Simulation summary

| Compound | Symmetry | Method | Remark | Result | experiment |
|---|---|---|---|---|---|
| Al2Cu2Ag3 | R3m | PET-MAD-S 1.6 (machine-learned potential) | - | stiffness matrix element C44 32.92 GPa; Poisson's ratio from the Hill-averaged bulk and shear moduli 0.342; longitudinal wave velocity of the polycrystalline aggregate 4.306 km/s; v_t (polycrystal) 2.112 km/s; θ_D from elastic constants 285.1 K | - |
| Ga4MgSr | P6/mmm | SevenNet-0 (machine-learned potential) | - | stiffness matrix element C44 8.10 GPa; Poisson's ratio from the Hill-averaged bulk and shear moduli 0.399; longitudinal wave velocity of the polycrystalline aggregate 3.104 km/s; v_t (polycrystal) 1.274 km/s; θ_D from elastic constants 153.1 K | - |
| CaRh2Ge2 | P4/nmm | PET-OMat-S (machine-learned potential) | - | stiffness matrix element C44 36.92 GPa; Poisson's ratio from the Hill-averaged bulk and shear moduli 0.359; longitudinal wave velocity of the polycrystalline aggregate 4.752 km/s; v_t (polycrystal) 2.230 km/s; θ_D from elastic constants 283.6 K | - |
| AlZnIr2 | P4/mmm | SevenNet-0 (machine-learned potential) | - | stiffness matrix element C44 54.16 GPa; Poisson's ratio from the Hill-averaged bulk and shear moduli 0.431; longitudinal wave velocity of the polycrystalline aggregate 4.508 km/s; v_t (polycrystal) 1.566 km/s; θ_D from elastic constants 219.2 K | - |
| Rb2OsO4 | I-42m | HSE06 | - | stiffness matrix element C44 2.10 GPa; Poisson's ratio from the Hill-averaged bulk and shear moduli 0.397; longitudinal wave velocity of the polycrystalline aggregate 2.252 km/s; v_t (polycrystal) 0.929 km/s; θ_D from elastic constants 105.9 K | - |
| Zn2Pd5Mg | I4/mmm | PET-OMAD-S (machine-learned potential) | - | stiffness matrix element C44 84.66 GPa; Poisson's ratio from the Hill-averaged bulk and shear moduli 0.342; longitudinal wave velocity of the polycrystalline aggregate 4.653 km/s; v_t (polycrystal) 2.281 km/s; θ_D from elastic constants 313.9 K | - |
| GaIn6N7 | R-3 | PET-MAD-S 1.6 (machine-learned potential) | - | stiffness matrix element C44 93.70 GPa; Poisson's ratio from the Hill-averaged bulk and shear moduli 0.264 | - |
| Ca2SrN2 | P-3m1 | PET-OMat-S (machine-learned potential) | - | stiffness matrix element C44 44.93 GPa; Poisson's ratio from the Hill-averaged bulk and shear moduli 0.302; longitudinal wave velocity of the polycrystalline aggregate 5.393 km/s; v_t (polycrystal) 2.873 km/s; θ_D from elastic constants 358.3 K | - |
| AlGa2Ag3Se6 | I-4 | PET-OMat-S+D3(BJ) (machine-learned potential) | - | stiffness matrix element C44 13.71 GPa; Poisson's ratio from the Hill-averaged bulk and shear moduli 0.394; longitudinal wave velocity of the polycrystalline aggregate 3.699 km/s; v_t (polycrystal) 1.545 km/s; θ_D from elastic constants 179.0 K | - |
| Al7Ni2Ru5 | P4/mmm | PET-OMat-S (machine-learned potential) | - | stiffness matrix element C44 111.0 GPa; Poisson's ratio from the Hill-averaged bulk and shear moduli 0.273 | - |
| Hf2PdAu3 | P4mm | MACE-MPA-0 (machine-learned potential) | - | stiffness matrix element C44 66.69 GPa; Poisson's ratio from the Hill-averaged bulk and shear moduli 0.370 | - |
| AlZn7 | I4/mmm | PET-MAD-S 1.6 (machine-learned potential) | - | stiffness matrix element C44 3.40 GPa; Poisson's ratio from the Hill-averaged bulk and shear moduli 0.414 | - |
| Y2TeS | P63/mmc | PET-MAD-S 1.6 (machine-learned potential) | - | stiffness matrix element C44 60.33 GPa; Poisson's ratio from the Hill-averaged bulk and shear moduli 0.248; longitudinal wave velocity of the polycrystalline aggregate 4.774 km/s; v_t (polycrystal) 2.764 km/s; θ_D from elastic constants 312.5 K | - |
| AlCo8 | I4/mmm | PET-OMat-S (machine-learned potential) | - | stiffness matrix element C44 122.8 GPa; Poisson's ratio from the Hill-averaged bulk and shear moduli 0.282; longitudinal wave velocity of the polycrystalline aggregate 5.783 km/s; v_t (polycrystal) 3.188 km/s; θ_D from elastic constants 474.3 K | - |
| In2VZr3C2 | P3m1 | MACE-MPA-0 (machine-learned potential) | - | stiffness matrix element C44 64.25 GPa; Poisson's ratio from the Hill-averaged bulk and shear moduli 0.279; longitudinal wave velocity of the polycrystalline aggregate 5.608 km/s; v_t (polycrystal) 3.107 km/s; θ_D from elastic constants 399.4 K | - |
| PtRbCsC2 | P3m1 | MACE-MPA-0 (machine-learned potential) | - | stiffness matrix element C44 3.07 GPa; Poisson's ratio from the Hill-averaged bulk and shear moduli 0.332 | - |
| PtRhGe | F-43m | PBEsol | - | stiffness matrix element C44 52.87 GPa; Poisson's ratio from the Hill-averaged bulk and shear moduli 0.353; longitudinal wave velocity of the polycrystalline aggregate 4.804 km/s; v_t (polycrystal) 2.290 km/s; θ_D from elastic constants 306.4 K | - |
| Zr2Hf3C2N3 | R3m | SevenNet-0 (machine-learned potential) | - | stiffness matrix element C44 128.6 GPa; Poisson's ratio from the Hill-averaged bulk and shear moduli 0.298 | - |
| Ir3Rh | Fmmm | MACE-MPA-0 (machine-learned potential) | - | stiffness matrix element C44 246.3 GPa; Poisson's ratio from the Hill-averaged bulk and shear moduli 0.276; longitudinal wave velocity of the polycrystalline aggregate 5.914 km/s; v_t (polycrystal) 3.289 km/s; θ_D from elastic constants 449.6 K | - |
| RuCo2GeSi2 | P4mm | r2SCAN | doubtful | stiffness matrix element C44 71.77 GPa; Poisson's ratio from the Hill-averaged bulk and shear moduli 0.348; longitudinal wave velocity of the polycrystalline aggregate 6.276 km/s; v_t (polycrystal) 3.030 km/s; θ_D from elastic constants 446.6 K | - |
| In4Ag2PdBa | R-3m | PET-MAD-S 1.6 (machine-learned potential) | - | stiffness matrix element C44 21.26 GPa; Poisson's ratio from the Hill-averaged bulk and shear moduli 0.336; longitudinal wave velocity of the polycrystalline aggregate 3.191 km/s; v_t (polycrystal) 1.585 km/s; θ_D from elastic constants 182.3 K | - |
| Sn2Mn3 | R-3m | MACE-MPA-0 (machine-learned potential) | not the ground state | stiffness matrix element C44 36.69 GPa; Poisson's ratio from the Hill-averaged bulk and shear moduli 0.170; longitudinal wave velocity of the polycrystalline aggregate 3.728 km/s; v_t (polycrystal) 2.350 km/s; θ_D from elastic constants 297.7 K | - |
| ZrNb3N4 | P-6m2 | SevenNet-0 (machine-learned potential) | - | stiffness matrix element C44 128.2 GPa; Poisson's ratio from the Hill-averaged bulk and shear moduli 0.357; longitudinal wave velocity of the polycrystalline aggregate 7.415 km/s; v_t (polycrystal) 3.494 km/s; θ_D from elastic constants 523.2 K | - |
| Zn3TlInSe6 | R3 | PET-OMat-S+D3(BJ) (machine-learned potential) | - | stiffness matrix element C44 15.40 GPa; highest Γ-point phonon frequency of the simulation cell 234.0 1/cm; formation energy referenced to the R3 phases of Zn3In2Se6 and Zn3Tl2Se6 0.795 meV/atom; Poisson's ratio from the Hill-averaged bulk and shear moduli 0.287; longitudinal wave velocity of the polycrystalline aggregate 3.406 km/s; v_t (polycrystal) 1.860 km/s | - |
| NaAgC2 | P4/mmm | r2SCAN | - | stiffness matrix element C44 3.33 GPa; Poisson's ratio from the Hill-averaged bulk and shear moduli 0.292 | - |
| VZr4N4 | I4/m | PET-OMat-S (machine-learned potential) | - | stiffness matrix element C44 81.26 GPa; Poisson's ratio from the Hill-averaged bulk and shear moduli 0.279; longitudinal wave velocity of the polycrystalline aggregate 6.563 km/s; v_t (polycrystal) 3.634 km/s; θ_D from elastic constants 516.1 K | - |
| K2CdSnS4 | I-42m | SevenNet-l3i5 (machine-learned potential) | - | stiffness matrix element C44 4.85 GPa; Poisson's ratio from the Hill-averaged bulk and shear moduli 0.305; longitudinal wave velocity of the polycrystalline aggregate 3.090 km/s; v_t (polycrystal) 1.635 km/s; θ_D from elastic constants 181.8 K | - |
| Ni4PdCo | P3m1 | SevenNet-0 (machine-learned potential) | - | stiffness matrix element C44 40.22 GPa; Poisson's ratio from the Hill-averaged bulk and shear moduli 0.375; longitudinal wave velocity of the polycrystalline aggregate 5.404 km/s; v_t (polycrystal) 2.414 km/s; θ_D from elastic constants 356.6 K | - |
| wurtzite InP | P63mc | r2SCAN | - | stiffness matrix element C44 28.50 GPa; Poisson's ratio from the Hill-averaged bulk and shear moduli 0.285; longitudinal wave velocity of the polycrystalline aggregate 4.919 km/s; v_t (polycrystal) 2.699 km/s; θ_D from elastic constants 303.4 K | InP (F-43m): Poisson's ratio 0.292 (isotropic average of measured elastic constants), longitudinal speed of sound 4.99 km/s; InP (sphalerite, F-43m): Debye temperature 424 K (200 K, calorimetric, from heat capacity at the stated temperature); InP (zincblende, F-43m): transverse speed of sound 3.1 km/s (300 K) |
| Zn3Ni2Sr | P6/mmm | PET-OMat-S (machine-learned potential) | - | stiffness matrix element C44 45.51 GPa; Poisson's ratio from the Hill-averaged bulk and shear moduli 0.298; longitudinal wave velocity of the polycrystalline aggregate 4.375 km/s; v_t (polycrystal) 2.346 km/s; θ_D from elastic constants 303.9 K | - |
| Al4NiCo2Rh | R-3m | MACE-MPA-0 (machine-learned potential) | - | stiffness matrix element C44 76.38 GPa; Poisson's ratio from the Hill-averaged bulk and shear moduli 0.293 | - |
| Sn2Pt5 | P4/mmm | PET-OMat-S (machine-learned potential) | - | stiffness matrix element C44 66.03 GPa; Poisson's ratio from the Hill-averaged bulk and shear moduli 0.351 | - |